DFT results

## cadmium diarsenide (CdAs2) (space group P21/c, no. 14), (001)-oriented surface, 12.3 Å film
HSEsol results
electron affinity (EA): 4.74 eV

## KCuSe(11-20) surface (space group P63/mmc, no. 194), 4.1 Å film
HSE12s results
electron affinity (EA): 1.63 eV

## CaAl2Se4, (100) film, about 7 Å thick (on the ordered crystal's own axes), with S for the outermost Se
HSE06 results
electron affinity (EA): 2.82 eV

## Rb2PdBr4Cl2(101) surface (space group I4/mmm, no. 139), 11.8 Å film
r2SCAN+rVV10 results
electron affinity (EA): 5.55 eV

## magnesium sulphide (MgS) (space group P63mc, no. 186), (10-10)-oriented surface, 3.5 Å film
r²SCAN results
electron affinity (EA): 3.31 eV

## K2PuCl6(001) surface (space group C2/m, no. 12), 12.0 Å film
HSE06 results
remark: doubtful: the cells may differ in a second way, such as a distortion that only some of them made, so their differences needn't come from the stated change
electron affinity (EA): 4.77 eV

## K3In2Br5 (space group I4/mmm), (110) surface, 9.8 Å film
HSEsol results
electron affinity (EA): 2.25 eV

## Li2HCl(11-20) surface (space group R-3m, no. 166), 15.0 Å film
r2SCAN+D3(BJ) results
electron affinity (EA): 1.42 eV

## ordered Mg0.2Cd0.8O(001) surface (space group I4/m, no. 87), 9.2 Å film
r²SCAN results
electron affinity (EA): 4.17 eV

## baddeleyite-type TaNO(100) surface, 4.9 Å film
PBEsol results
electron affinity (EA): 5.54 eV

## IrPTe(010) surface (space group Pca21, no. 29), 12.1 Å film
r²SCAN results
electron affinity (EA): 4.35 eV

## CdHg4Se3Te2 (space group Imm2), (100) surface, 4.5 Å film
HSEsol results
electron affinity (EA): 3.94 eV

## CsRhSe2 (space group P-3m1), (11-20) surface, 9.7 Å film
r²SCAN results
electron affinity (EA): 2.60 eV

## CdGa4Bi4S(010) surface (space group R3m, no. 160), 6.6 Å film
HSE06 results
electron affinity (EA): 3.95 eV

## Si4C3Ge (space group Pmc21), (110) surface, 8.6 Å film
HSE06 results
electron affinity (EA): 3.96 eV

## Sr2OTe(110) surface (space group Cmcm, no. 63), 4.1 Å film
HSE06 results
electron affinity (EA): 1.83 eV

## Si (space group P21/m), (010) surface, 3.8 Å film, hydrogen-capped
LDA results
electron affinity (EA): 2.87 eV

## RbAgInCl6(100) surface (space group C2, no. 5), 13.8 Å film
r2SCAN+D3(BJ)-ATM results
electron affinity (EA): 6.49 eV

## Li2TaO3(010) surface (space group C2/m, no. 12), 8.8 Å film
HSE06 results
electron affinity (EA): 2.15 eV

## LiRhS2(10-10) surface (space group P-3m1, no. 164), 12.4 Å film
SCAN results
electron affinity (EA): 5.05 eV

## ordered Cd0.6Hg0.4Se0.2Te0.8(11-20) surface (space group R3m, no. 160), 6.8 Å film
r2SCAN+D3(BJ)-ATM results
electron affinity (EA): 3.87 eV

## CaSb2F12, nanosheet
PBEsol results
electron affinity (EA): 5.54 eV

## KTlCdSnTe4(010) surface (space group I222, no. 23), 12.6 Å film
PBEsol results
electron affinity (EA): 4.28 eV

## InAlTe3 (space group P21/c), (010) surface, 12.2 Å film
r²SCAN results
electron affinity (EA): 4.60 eV

## vacancy-ordered double perovskite Cs2TeBr6 (space group Fm-3m), (111) surface, 12.6 Å film
HSE06 results
electron affinity (EA): 3.47 eV

## Ag2HgGeS2Te2(110) surface (space group Fmm2, no. 42), 9.0 Å film
PBEsol results
remark: doubtful: the cells may differ in a second way, such as a distortion that only some of them made, so their differences needn't come from the stated change
electron affinity (EA): 4.16 eV

## ordered Mg0.25Zn0.75S(010) surface (space group Cm, no. 8), 3.8 Å film
PBEsol results
electron affinity (EA): 3.18 eV

## MgCd2Se3(110) surface (space group C2/m, no. 12), 11.2 Å film
r2SCAN+rVV10 results
electron affinity (EA): 3.94 eV

## rock-salt tin(II) selenide(001) surface, 14.9 Å film
r²SCAN results
electron affinity (EA): 3.78 eV
experiment: SnSe (orthorhombic (GeS-type, Pnma)): electron affinity = 4.03 eV ((100) face, photoemission plus optical absorption)

## Sc2Ag2SnS6 (space group C2/m), (010) surface, 5.6 Å film
r²SCAN results
electron affinity (EA): 3.91 eV

## ordered In0.8Al0.2As0.6Sb0.4(11-20) surface (space group R3m, no. 160), 6.5 Å film
r²SCAN results
electron affinity (EA): 4.48 eV

## MgPb2SSe2(010) surface (space group Imm2, no. 44), 5.9 Å film
HSE06 results
electron affinity (EA): 2.98 eV